{"formula": "Y3Co2Sn4", "sg": "P-6, No. 174", "xc": "PET-OMat-S (machine-learned potential)", "lowest Γ-point phonon frequency excluding acoustic modes (imaginary reported as negative) [cm-1]": 86.97}
{"formula": "PdCd", "sg": "Pm-3m, No. 221", "xc": "GW (G0W0 from PBEsol)", "remark": "doubtful", "mean carrier speed at the Fermi energy [10⁵ m/s]": 8.793}
{"formula": "V2Mn2C3", "sg": "C2/m, No. 12", "xc": "GGA-PBEsol", "density of states N(E) averaged over approximately EF ± 0.2 eV [states/eV per atom]": 0.690, "spin polarization around the Fermi energy [%]": -2.56, "maximum local spin moment [Bohr magnetons]": 0.767}
{"formula": "ordered Sc0.125Al0.75Ga0.125N", "sg": "P3m1, No. 156", "case": "uniaxial ε_[0001] = +3.6%, ε⊥ = 0", "xc": "r²SCAN", "theoretical energy gap [eV]": 2.74}
{"formula": "LaWO4", "sg": "C2/c, No. 15", "case": "+2% biaxial (010) strain at constant perpendicular cell length", "xc": "r²SCAN", "⟨dNN⟩ [Å]": 2.001, "minimum first-shell coordination distance d_min of O [Å]": 1.863, "maximum distance from O to its first-shell neighbors [Å]": 2.274}
{"formula": "MgY5Mn3Ni3", "sg": "Imm2", "xc": "PBEsol+DMFT", "largest lasting magnetic moment of any d shell in the paramagnetic regime [Bohr magnetons]": 3.204, "instantaneous d-shell moment (maximum over sites) [Bohr magnetons]": 3.389}
{"formula": "CaMgCo4", "sg": "F-43m, No. 216", "case": "uniaxial strain ε = +0.75% along [001]", "xc": "GGA-PBEsol", "density of states N(E) averaged over approximately EF ± 0.2 eV [states/eV per atom]": 1.220, "spin polarization around the Fermi energy [%]": -73.83, "maximum local spin moment [Bohr magnetons]": 1.483, "magnetocrystalline anisotropy per atom (positive favours an easy axis over an easy plane) [meV atom⁻¹]": 0.012, "magneto-crystalline anisotropy energy (MAE) per volume (positive values favour an easy axis) [MJ/m³]": 0.134, "orbital moment m_orb of the most strongly magnetic element [Bohr magnetons]": 0.096}
{"formula": "InS", "sg": "P4_12_12, No. 92", "xc": "HSE", "volume [Å^3/atom]": 33.7, "experiment": "InS (Pnnm): volume = 23.29 Å³/atom (diffraction)"}
{"formula": "Au4Cu3Zn", "sg": "I4/mmm", "xc": "HSE", "volume [Å^3/atom]": 15.0}
{"formula": "C10H22", "sg": "P-1", "case": "at 2 GPa", "xc": "r2SCAN+D3(BJ)", "conduction-band effective mass [m₀]": 0.75}
{"formula": "Mg6S2Se3Te", "sg": "Pm, No. 6", "xc": "r²SCAN", "average distance from the Mg site to its 4 nearest neighbors [Å]": 2.570}
{"formula": "InB3N4", "sg": "Amm2, No. 38", "case": "(010)-plane biaxial strain: -0.75%", "xc": "r²SCAN", "harmonic mean of the directional hole effective masses [m₀]": 0.579, "E(ε) − E(0) [meV atom⁻¹]": 1.937, "mean in-plane stress σ∥ (positive = tensile) [GPa]": -3.961}
{"formula": "ZrRhGa", "sg": "P-6m2, No. 187", "xc": "OFR2", "theoretical energy gap [eV]": 0.00}
{"formula": "BaAg2MnS4", "sg": "I222, No. 23", "case": "shear strain of +2.25% between the [001] and [100] directions", "xc": "OFR2", "net magnetization [Bohr magnetons per atom]": 0.39}
{"formula": "Cd5MgSe4Te2", "sg": "P3m1, No. 156", "case": "uniaxial ε_[11-20] = +1.6%, ε⊥ = 0", "xc": "r²SCAN", "theoretical energy gap [eV]": 0.64}
{"formula": "Ni7Pd9", "sg": "I4/mmm, No. 139", "xc": "r²SCAN", "remark": "doubtful: the run may have ended in a false, metastable or unconverged electronic or spin state", "unit cell dimension a [Å]": 7.703, "unit-cell edge length c [Å]": 7.130}
{"formula": "MnFe3", "sg": "Fm-3m", "xc": "GGA-PBEsol", "density of states N(E) averaged over approximately EF ± 0.4 eV [states/eV per atom]": 1.195, "spin polarization around the Fermi energy [%]": 47.59, "maximum local spin moment [Bohr magnetons]": 2.140}
{"formula": "Cs2BaPb2Te4", "sg": "C2/m, No. 12", "case": "shear strain of +3.6% between the [001] and [010] directions", "xc": "GW (G0W0 from HSE06)", "theoretical minimum vertical band gap [eV]": 1.699}
{"formula": "fluorite-type PtAl2", "sg": "Fm-3m", "case": "+1% uniaxial strain along [111]", "xc": "WC", "density of states N(E) averaged over approximately EF ± 0.2 eV [states/eV per atom]": 0.393, "mean carrier speed at the Fermi energy [10⁵ m/s]": 9.975}
{"formula": "Si2GeSn", "sg": "Pmm2", "case": "+3% biaxial strain in the (001) plane", "xc": "GGA-PBEsol", "E(ε) − E(0) [meV atom⁻¹]": 15.00, "mean in-plane stress σ∥ (positive = tensile) [GPa]": 3.270}
{"formula": "Hf3Ga2", "sg": "P4/mbm", "xc": "GGA-PBEsol", "E_form [eV atom⁻¹]": -0.49}
{"formula": "EuRh2", "sg": "Fd-3m", "case": "-3.6% biaxial strain in the (001) plane, other dimensions held", "xc": "r²SCAN", "net magnetization [Bohr magnetons per atom]": 2.11}
{"formula": "In2Ga5PSb6", "sg": "R3m, No. 160", "case": "uniaxial strain ε = +2.4% along [0001]", "xc": "CHGNet 0.3.0+D3(BJ) (machine-learned potential)", "remark": "doubtful: it relaxed to a cell whose proportions differ from the given one's by over 8%", "E(ε) − E(0) [meV atom⁻¹]": 1.743, "σ (uniaxial, tension positive) [GPa]": 0.767}
{"formula": "Ag3In4Sn", "sg": "P4mm, No. 99", "xc": "GGA-PBEsol", "volume [Å^3/atom]": 21.4}
{"formula": "Cs2SrS2O8", "sg": "R-3m, No. 166", "xc": "GGA-PBEsol", "theoretical minimum vertical band gap [eV]": 5.763}
{"formula": "Hf3V2O10", "sg": "R-3m, No. 166", "xc": "GGA-PBEsol", "E_form [eV atom⁻¹]": -2.95}
{"formula": "GePtS3Se", "sg": "Pm, No. 6", "xc": "rev-vdW-DF2", "K0 [GPa]": 43}
{"formula": "ordered Mg0.6Cd0.2Zn0.2Se0.2Te0.8", "sg": "Cm, No. 8", "xc": "MACE-MPA-0 (machine-learned potential)", "remark": "without LO-TO splitting", "maximum zone-center phonon frequency (no LO-TO splitting) [cm-1]": 262}
{"formula": "Sc5SiTe4", "sg": "I4/m", "case": "+4.5% biaxial strain in the (001) plane, other dimensions held", "xc": "LDA", "theoretical energy gap [eV]": 0.00}
{"formula": "Sc2SiS", "sg": "R-3m, No. 166", "xc": "SevenNet-l3i5 (machine-learned potential)", "polycrystalline shear modulus in the Voigt-Reuss-Hill approximation [GPa]": 39.26, "E_Hill [GPa]": 103.2, "elastic stiffness coefficient c11 [GPa]": 135.6, "elastic stiffness coefficient c12 [GPa]": 57.88, "elastic stiffness coefficient c13 [GPa]": 77.48, "elastic stiffness coefficient c33 [GPa]": 137.0}
{"formula": "Rh5Pd2Zn", "sg": "I4/mmm, No. 139", "xc": "MACE-MPA-0 (machine-learned potential)", "elastic stiffness coefficient c44 [GPa]": 116.1, "Poisson's ratio νH in the Hill approximation": 0.313, "vL (polycrystal) [km/s]": 5.240, "polycrystalline shear wave velocity [km/s]": 2.735, "Debye temperature from elastic constants [K]": 374.1}
{"formula": "InAlCl6", "sg": "C2", "xc": "HSE06+D3", "theoretical minimum vertical band gap [eV]": 5.417, "optical transition energy (median) [eV]": 11.02}